Simulation summary

With LDA, we obtain for Zn substituting for Mg (next to 3 Se and 1 Te) in Mg2Cd4Se3Te3 in Cm (1 in 6) (remark: doubtful: it includes the strain energy of another functional's geometry) a substitution energy of 1.5 eV. With DD-RSH-CAM, we obtain for Hf substituting for Ni in Ni2GeO4 in Fd-3m (1 in 8) (remark: doubtful: the moment doesn't fit the electron count, so bands are partly filled on this k-mesh) a theoretical widest gap near the Fermi level of 3.661 eV, a theoretical gap between filled and empty levels of 0.000 eV, a net spin moment of the cell of 13.5 μB and a largest spin moment on one atom of 1.842 μB. With PBEsol, we obtain for a neutral Sn vacancy in Pb2Sn2SSe3 in R-3m (32-atom cell, from the pure elements) a formation energy of 1.3 eV. With PBEsol, we obtain for the (100) surface of K2CdGeO4 in I-4 (8.8 Å film) an electron affinity of 3.5 eV. Calculations on arsenic incorporated on the nitrogen sublattice (As_N) (site 1 of 3) in In2NP in P3m1 (sublattice concentration 1/9) with r2SCAN yield a lattice constant a of 3.893 Å, a lattice constant c of 19.18 Å, a mean distance from the doped site to its 4 nearest neighbours of 2.628 Å and a change in volume per atom of 3.116 %. Calculations on Ba2PtCuSb2 in P-6m2 with r2SCAN+SOC (remark: doubtful) yield a density of states within about 0.4 eV of the Fermi level of 0.364 states/eV per atom. With HSE06, we obtain for the (100) surface of Ba2Sr2P2O in I4/mmm (4.8 Å film) a theoretical band gap of 1.1 eV. With HSE06, we obtain for the (100) surface of RbAgInCl6 in C2 (13.8 Å film) an electron affinity of 6.5 eV. With PET-OMat-S (machine-learned potential), we obtain for Rh2Cu2Zn3 in R-3m a shear modulus (Hill average) of 35.40 GPa, a Young's modulus (Hill average) of 98.13 GPa, an elastic constant C11 of 241.9 GPa, an elastic constant C12 of 107.6 GPa, an elastic constant C13 of 93.63 GPa and an elastic constant C33 of 221.9 GPa. Calculations on a neutral indium vacancy (V_In) (site 2 of 4) in In2AlAsSb2 in Pm (cell size N_atoms = 24) with HSE06 yield a theoretical widest gap near the Fermi level of 0.221 eV and a theoretical gap between filled and empty levels of 0.000 eV. With r2SCAN+SOC, we obtain for YCu2Ga2 in I4/mmm a density of states within about 0.4 eV of the Fermi level of 0.449 states/eV per atom. With rVV10, we obtain for an atomically thin sheet of PtSnV2Se8 in C2/m (1-layer-thick film) a formation energy of -0.3 eV/atom. With PBEsol+DMFT, we obtain for La2Ni2GeAs in P-6m2 a largest lasting moment of a d shell in the paramagnet of 0.086 μB and a largest instantaneous moment of a d shell of 1.019 μB. With r2SCAN, we obtain for a sheet of ZrTeSe4 in P2/m (2 layers) an ionization potential of 5.8 eV. With HISS, we obtain for the (11-20) face of Hf3C2 in R-3m (film 9.8 angstroms in thickness) a density of states within about 0.2 eV of the Fermi level of 0.469 states/eV per atom. With PET-MAD-S 1.6 (machine-learned potential), we obtain for Ta3W2Mo2 in P-1 a bulk modulus of 183 GPa. Calculations on the (100) face of FeCoPt4Ni2 in I4/mmm (film 3.8 angstroms in thickness) with HSE06 (remark: doubtful: it includes the strain energy of another functional's geometry) yield a surface energy of 2.1 J/m2. With rVV10, we obtain for neutral tin on the selenium site (Sn_Se) (site 5 of 5) in Zr2Sn2S3Se5 in P3m1 (36-site supercell, all Δμ = 0 relative to the elemental phases) (remark: doubtful) a formation energy of 3.1 eV. With PBEsol, we obtain for Fe2CrCSn in P4/mmm a lattice constant a of 3.827 Å and a lattice constant c of 3.873 Å. Calculations on a neutral Al vacancy (site 4 of 6) in Ta2NbNi3Al6 in Cm (36-atom cell, from the pure elements) with PBEsol yield a formation energy of 2.7 eV. Calculations on the (11-20) face of ordered BaSe0.5Te0.5 in R-3m (film 14.3 angstroms in thickness) with PBEsol+D3 yield a theoretical band gap of 1.9 eV. Calculations on AlB2-type magnesium diboride with r2SCAN yield a density of states within about 0.4 eV of the Fermi level of 0.212 states/eV per atom. With r2SCAN, we obtain for neutral scandium on the yttrium site (Sc_Y) (site 4 of 4) in Y6ScAlN8 in P2/m (32-site supercell, all Δμ = 0 relative to the elemental phases) a formation energy of -0.2 eV. Calculations on scandium incorporated on the gallium sublattice (Sc_Ga) in rhombohedral lanthanum gallate (sublattice concentration 1/6) with evGW0@r2SCAN yield a theoretical widest gap near the Fermi level of 6.414 eV and a theoretical gap between filled and empty levels of 6.414 eV. In the lab, undoped LaGaO3 (Pnma) shows a band gap of 4.4 eV. With HSE06, we obtain for the (100) surface of SrMg2PtIn in I4mm (13.1 Å film) a density of states within about 0.2 eV of the Fermi level of 0.447 states/eV per atom. With BEEF-vdW, we obtain for the (010) face of Y6As5Bi in C2/m (film 18.6 angstroms in thickness) a theoretical band gap of 0.0 eV. Calculations on the (10-10) face of NbV5 in P-3m1 (film 14.8 angstroms in thickness) with r2SCAN yield a surface energy of 2.8 J/m2. Calculations on an atomically thin sheet of NiO2 (nickel dioxide) in P63mc (4-layer stack) with rVV10 yield an ionization potential of 8.1 eV. With vdW-DF3-opt2, we obtain for sodium incorporated on the silver sublattice (Na_Ag) in Ti2Ag in I4/mmm (sublattice concentration 1/9) (remark: doubtful: it includes the strain energy of another functional's geometry) a substitution energy of 1.6 eV. Calculations on P substituting for N (4-fold site) in Li4Ca3Si2N6 in C2/m (1 in 12) with r2SCAN yield a lattice constant a of 5.928 Å, a lattice constant b of 9.766 Å, a lattice constant c of 6.043 Å, a mean distance from the doped site to its 2 nearest neighbours of 2.259 Å and a change in volume per atom of 5.029 %. With HSE06, we obtain for In2Ga2P3As in Amm2 a theoretical widest gap near the Fermi level of 1.414 eV and a theoretical gap between filled and empty levels of 1.414 eV. Calculations on Zr3CuAl3Si2 in P-62m with LDA yield a density of states within about 0.2 eV of the Fermi level of 0.383 states/eV per atom.